* rhombohedral Co17Y2: PBE highest magnetic moment on any atom 1.73 μ_B, volume magnetization μ0M 1.24 T, abs(P(EF)) 71 %, energy of the lowest non-ferromagnetic order relative to the ferromagnetic state 219 meV per magnetic atom; vs experiment: saturation magnetisation 1.26 T (Th2Zn17 type)
* CoK2S2 (space group Ibam): PBE highest magnetic moment on any atom 1.91 μ_B, volume magnetization μ0M 0.00 T, energy of the lowest non-ferromagnetic order relative to the ferromagnetic state -102 meV per magnetic atom
* Ag3Co2F7 (space group Cm): r2SCAN+U highest magnetic moment on any atom 2.61 μ_B, volume magnetization μ0M 0.00 T, energy of the lowest non-ferromagnetic order relative to the ferromagnetic state -4 meV per magnetic atom
* chalcopyrite CuFeS2: r2SCAN+rVV10 highest magnetic moment on any atom 3.34 μ_B, volume magnetization μ0M 0.00 T, energy of the lowest non-ferromagnetic order relative to the ferromagnetic state -400 meV per magnetic atom; vs experiment: ordered moment 3.57 μB (for Fe, at 4.2 K, by neutron diffraction, on a powdered natural specimen)